Simulation summary

At the Stillinger-Weber (force field) level, Zn4S3Te [P3m1] shows an average volume per atom of 22.2 Å^3/atom. At the r2SCAN level, Cs2LiRhBr6 (cesium lithium rhodium bromide) [P-3m1] shows an average volume per atom of 31.8 Å^3/atom. According to r2SCAN, the Ti-Mo compound Ti4Mo [I4/m] has an average volume per atom of 16.8 Å^3/atom. At the PBEsol level, LuAuGe (lutetium gold germanide) [P63mc] (+1% strain applied along the [1-100] axis) shows an average volume per atom of 19.5 Å^3/atom. When unstrained LuAuGe (P63mc) is measured, the volume is 19.68 Å³/atom (diffraction). At the rMS-RPBEl level, AgGaPH [P3m1] shows an average volume per atom of 16.7 Å^3/atom. At the PET-MAD-S 1.6 (machine-learned potential) level, the W-Ti-Rh compound W3TiRh2 [Fmm2] shows an average volume per atom of 15.8 Å^3/atom. According to r2SCAN, GaAl5N6 (gallium aluminum nitride) [P3m1] has an average volume per atom of 10.6 Å^3/atom. At the AM05 level, the Co-Pt-Al compound CoPt2Al4 [R-3m] (ε_biax = -1.2% in the (0001) plane) shows an average volume per atom of 14.3 Å^3/atom. According to PBEsol, beta-Ga2O3 [C2/m] (ε_biax = -4.5% in the (001) plane) has an average volume per atom of 10.0 Å^3/atom. In the lab, unstrained Ga2O3 (C2/m) shows a volume of 10.44 Å³/atom (273 K, diffraction). According to PBEsol, Sr3SSe2 [P-3m1] (P = 2 GPa) has an average volume per atom of 27.6 Å^3/atom. At the r2SCAN level, rock-salt CrC (ε_biax = -1.6% in the (110) plane) shows an average volume per atom of 8.7 Å^3/atom. At the HSE12 level, the Ta-Rh-Au compound Ta4RhAu3 [I4/mmm] shows an average volume per atom of 16.7 Å^3/atom. According to PET-OMAD-S (machine-learned potential), Cd7STe6 [R-3m] has an average volume per atom of 25.8 Å^3/atom. At the revTPSS level, Zr4GaO2S [P-6m2] shows an average volume per atom of 15.1 Å^3/atom. According to SevenNet-l3i5+D3(BJ) (machine-learned potential), LiBiOSe [P4/nmm] has an average volume per atom of 17.4 Å^3/atom. According to r2SCAN, Sc6YN7 (scandium yttrium nitride) [I4/mmm] has an average volume per atom of 11.9 Å^3/atom.